Computed values

formula & space group & functional & average volume per atom [A^3/atom] & experimental value \\
\hline
MgTeF6 & R-3 & DFT-r2SCAN & 14.3 & - \\
YNiP$_2$ & I$\bar{4}$m2, no. 119 & DFT-r2SCAN & 16.6 & - \\
SrBi$_2$W$_4$O$_{16}$ & C2/c, no. 15 & r²SCAN+rVV10 & 13.4 & - \\
MnF$_3$ & C2/c, no. 15 & r²SCAN+U & 12.7 & volume = 12.55 Å³/atom (diffraction) \\
Lu$_2$MnSn$_2$ & P4/mbm, no. 127 & DFT-r2SCAN & 23.8 & - \\
Y2GaGe2 & Immm & DFT-r2SCAN & 21.5 & - \\
Mg2Si2AsP3 & C2 & DFT-r2SCAN & 21.4 & - \\
BaGe$_7$P$_{12}$ & R$\bar{3}$, no. 148 & DFT-r2SCAN & 21.9 & - \\
HgCo2S4 & Fd-3m & r²SCAN+rVV10 & 16.9 & - \\
rutile NiF$_2$ & - & r²SCAN+U & 11.1 & volume = 11.11 Å³/atom (diffraction) \\
Sr$_3$(BO$_3$)P & P6$_3$/mmc, no. 194 & DFT-r2SCAN & 19.1 & volume = 19.02 Å³/atom (diffraction) \\
ZrNiZn$_4$ & Pmma, no. 51 & DFT-r2SCAN & 14.8 & - \\
Sr$_2$OTe & P4/nmm, no. 129 & DFT-r2SCAN & 31.2 & - \\
Ba$_2$TeSe$_2$ & I4/mmm, no. 139 & r²SCAN+rVV10 & 34.1 & - \\
Na$_2$Mg(SO$_4$)$_2$ & P$\bar{3}$, no. 147 & DFT-r2SCAN & 13.1 & - \\
RbCr$_3$S$_5$ & C2/m, no. 12 & DFT-r2SCAN & 19.6 & - \\
half-Heusler LiMgP & F$\bar{4}$3m, no. 216 & r²SCAN+rVV10 & 17.8 & - \\
Cd$_2$SiTe$_4$ & I$\bar{4}$2m, no. 121 & r²SCAN+rVV10 & 33.9 & - \\
Li$_3$SbSe$_4$ & I$\bar{4}$2m, no. 121 & DFT-r2SCAN & 25.3 & - \\
MgHfO$_3$ & R3c, no. 161 & DFT-HSE06 & 11.4 & - \\
Sr$_4$As$_2$O & I4/mmm, no. 139 & r²SCAN+rVV10 & 27.1 & - \\
InSbTe3 & P21/m & r²SCAN+rVV10 & 32.2 & - \\
Ti$_2$VIn & P4/mmm, no. 123 & DFT-r2SCAN & 17.4 & - \\
CoAs$_2$O$_6$ & P$\bar{3}$1m, no. 162 & DFT-HSE06 & 9.9 & - \\